DFT results

## rhombohedral indium(II) selenide
PBE+D3 results
shear modulus (Hill average): 14.09 GPa
Young's modulus (Hill average): 36.02 GPa
energy relative to the P63/mmc structure: -1.44 meV/atom

## Re2SSeTe2 in P3m1
PBE+D3(BJ) results
formation energy: -0.01 eV/atom

## columbium carbide (NbC) in F-43m, #216
PBE results
remark: doubtful: it includes the strain energy of another functional's geometry
energy relative to the rocksalt structure: 572.6 meV/atom

## K2AgFeH6 in P4/mmm, #123
PBE results
density of states within about 0.2 eV of the Fermi level: 0.457 states/eV per atom
spin polarisation near the Fermi level: -79.99 %
largest spin moment on one atom: 2.160 μB

## CrVO4 in Cmmm
PBEsol results
volume: 9.5 Å³/atom
observed: CrVO4 (Cmcm): volume 11.38 Å³/atom (diffraction)

## ordered Mo0.25W0.75Te2 in Pm, #6, -3.6% uniaxial deformation along [100], cell otherwise fixed
PBE+D3(BJ) results
density of states within about 0.4 eV of the Fermi level: 0.281 states/eV per atom
energy relative to the unstrained cell: 17.68 meV/atom
uniaxial stress, positive in tension: -6.572 GPa

## Co2Pt2SiGe in Pm, #6
PBE results
density of states within about 0.4 eV of the Fermi level: 0.656 states/eV per atom
spin polarisation near the Fermi level: -32.63 %
largest spin moment on one atom: 0.873 μB

## PbRuO3 in R3m, on the lattice of PbZrO3
PBEsol results
net magnetic moment: 0.38 μB/atom

## Bi2Sb2Se3Te3 in Cm, #8, biaxial ε∥ = -3%, (001) plane
PBE+D3(BJ) results
lattice constant a: 19.11 Å
lattice constant b: 4.072 Å
lattice constant c: 7.468 Å
density: 7.359 g/cm³
mean distance to the nearest neighbour: 2.906 Å
shortest distance from Bi to its first shell of neighbours: 2.921 Å

## Cu2Ag4GaSi in R-3m, #166
PBE results
density of states within about 0.2 eV of the Fermi level: 0.282 states/eV per atom

## SnMoS4 in P-6m2, -1% biaxial strain in the (0001) plane
LDA results
energy relative to the unstrained cell: 3.161 meV/atom
mean in-plane stress, positive in tension: -2.633 GPa

## CsCl-type MgPd
rVV10 results
volume: 16.4 Å³/atom
observed: volume 15.78 Å³/atom (diffraction)

## HfF2I2 in Cmmm, #65
HSE06@PBE results
computed band gap: 2.73 eV

## half-Heusler LuNiBi in F-43m, #216, biaxial ε∥ = -1%, (001) plane
MACE-MPA-0+D3(BJ) (machine-learned potential) results
energy relative to the unstrained cell: 2.730 meV/atom
mean in-plane stress, positive in tension: -2.126 GPa

## ScAl2BN4 in Pm, #6
HSE06 results
computed smallest direct gap: 3.926 eV

## hcp hafnium metal in P6_3/mmc, #194
r²SCAN results
volume: 22.3 Å³/atom
observed: volume 22.38 Å³/atom (diffraction)

## WMo3STe7 in Pm, +6.75% shear strain between [010] and [001]
rev-vdW-DF2 results
density of states within about 0.4 eV of the Fermi level: 0.346 states/eV per atom
energy relative to the unstrained cell: 7.720 meV/atom
shear stress: 1.208 GPa

## ordered AlSe0.5S0.5 in R3m, #160
PET-MAD-S 1.6+D3(BJ) (machine-learned potential) results
lowest optical phonon at the zone centre (negative if imaginary): 82.02 cm⁻¹

## NbWS2Se2 in P3m1
PBE+D3(BJ) results
volume: 19.2 Å³/atom

## α-diiron trioxide in R-3c, #167, under biaxial strain of +4.5% in the (0001) plane, other dimensions fixed
r²SCAN results
energy relative to the unstrained cell: 58.73 meV/atom
mean in-plane stress, positive in tension: 19.26 GPa

## aluminium antimonide (AlSb) in Pa-3, #205
MACE-MPA-0 (machine-learned potential) results
shear modulus (Hill average): 22.75 GPa
Young's modulus (Hill average): 59.16 GPa
elastic constant C11: 79.77 GPa
elastic constant C12: 34.14 GPa
elastic constant C44: 22.71 GPa
Poisson's ratio (Hill average): 0.300
observed: AlSb (F-43m): Poisson's ratio 0.268 (isotropic average of measured elastic constants); AlSb (zincblende, F-43m): shear modulus 31.1 GPa (isotropic polycrystal average), Young's modulus 79.4 GPa (isotropic polycrystal average)

## Pb3Zr2TiO9 in Amm2, -1.5% biaxial strain in the (100) plane
PBE results
remark: doubtful
mean electron effective mass: 1.69 m_e

## Bi2SSeTe, 2D sheet, +0.75% in-plane biaxial strain
PBEsol results
remark: doubtful
ionization energy: 5.93 eV

## Cd2ZnCl6, 2D sheet, +3.6% in-plane biaxial strain
r2SCAN+D3(BJ) results
computed smallest direct gap: 4.916 eV

## MgPbO2 in P4/nmm, #129, -0.8% axial strain in the [001] direction
PBE+D3 results
computed smallest direct gap: 1.817 eV

## OsRh3B8 in Amm2
r²SCAN results
formation energy: -0.14 eV/atom

## YBiTe2 in P3m1, +3.6% shear strain between [1-100] and [0001]
LDA results
remark: doubtful
density of states within about 0.4 eV of the Fermi level: 0.495 states/eV per atom

## AuAg3In2 in P-6m2, #187
PBEsol results
volume: 18.5 Å³/atom

## AlScO3 in Pm-3m, #221
PBEsol results
formation energy: -2.94 eV/atom

## TlCaCl3 in Pm-3m
r²SCAN results
computed smallest direct gap: 4.763 eV

## Fe7NiB4 in Amm2, #38, at 2.5 gigapascals
PBE results
longest distance from Fe to its first shell of neighbours: 2.694 Å
change in volume: -1.065 %

## germanous oxide (GeO) in P4/nmm, #129
rVV10 results
density: 4.896 g/cm³
mean distance to the nearest neighbour: 2.105 Å
lattice constant a: 3.654 Å
lattice constant c: 4.503 Å
mean distance from the Ge site to its 4 nearest neighbours: 2.105 Å